Simulation summary

Pd3Co3Si2 in Pmmm by DFT-PBEsol => cell volume per atom 12.2 Å³ per atom
Rb-Au-Sn compound Rb4Au7Sn2 in No. 166 by DFT-PBE => cell volume per atom 31.7 Å³ per atom [expt.: volume 29.88 Å³/atom (diffraction)]
Hf4TaC5 (hafnium tantalum carbide) in No. 166 by DFT-PBEsol => cell volume per atom 11.9 Å³ per atom
SnGeSi2O8 in No. 1, +1.2% equibiaxial strain in (001) by PET-OMAD-S (machine-learned potential) => cell volume per atom 15.6 Å³ per atom
La-Ag-Al-Sn compound La4AgAlSn2 in No. 12 by PET-OMAD-S (machine-learned potential) => cell volume per atom 27.1 Å³ per atom
RuPdGeSi in No. 31 by DFT-PBEsol => cell volume per atom 14.4 Å³ per atom
BeSnAs2 in R3m by DFT-PBE => cell volume per atom 23.0 Å³ per atom
InScN2 (indium scandium nitride) in No. 156 by PET-OMAD-S (machine-learned potential) => cell volume per atom 14.8 Å³ per atom
ZrSn2GeSi2N8 in No. 6, -3% [001] uniaxial strain by DFT-PBE => cell volume per atom 14.0 Å³ per atom
Mg6SSe5 in No. 156 by vdW-DF-cx => cell volume per atom 26.5 Å³ per atom
HfZrTiSiO8 in P2, +2% biaxial strain in the (100) plane by DFT (LDA) => cell volume per atom 11.8 Å³ per atom
BaTaO3 in Pm-3m, -1% biaxial strain in the (001) plane by PET-OMat-S (machine-learned potential) => cell volume per atom 13.9 Å³ per atom
Fe-Co-Ni compound FeCoNi in No. 107 by EAM (force field) => cell volume per atom 11.2 Å³ per atom
wurtzite silicon carbide, -1.5% equibiaxial strain in (0001) by non-SCC DFTB (tight binding) => cell volume per atom 10.3 Å³ per atom [expt.: unstrained SiC (P63mc): volume 10.34 Å³/atom (diffraction)]
TaSi3Ge4 in No. 215 by PET-OMat-S (machine-learned potential) => cell volume per atom 23.3 Å³ per atom
CuZnS2 in Pmc21 by DFT-PBE => cell volume per atom 19.0 Å³ per atom
Na2SnPbI6 in P4/m by DFT-PBE => cell volume per atom 45.6 Å³ per atom
Pr2Co9Ge3 (praseodymium cobalt germanide) in No. 15 by DFT-PBE => cell volume per atom 14.4 Å³ per atom
Mg3NAs in No. 62 by PET-OMat-S (machine-learned potential) => cell volume per atom 15.3 Å³ per atom
tin carbide in No. 186 by SevenNet-0 (machine-learned potential) => cell volume per atom 16.4 Å³ per atom
rhombohedral copper scandium oxide, at p = 6 GPa by optB88-vdW => cell volume per atom 12.6 Å³ per atom [expt.: CuScO2 (R-3m) at ambient pressure: volume 12.75 Å³/atom (diffraction)]
MoPAs in No. 36, +2.4% [100] uniaxial strain by DFT (r2SCAN) => cell volume per atom 16.0 Å³ per atom
Eu-Co-Al compound EuCo2Al9 in No. 191 by PBE+U => cell volume per atom 17.5 Å³ per atom [expt.: volume 17.40 Å³/atom (293 K, diffraction)]
Ga2AlN3 (gallium aluminum nitride) in No. 8, -1.5% equibiaxial strain in (100) by DFT-PBE => cell volume per atom 11.2 Å³ per atom